How well do first-principles methods describe C5H4N2O7U (P21/c)?

Volume
- measured: 10.89 Å³/atom (173 K, diffraction)
- calculated, r2SCAN+rVV10: 10.52 Å³/atom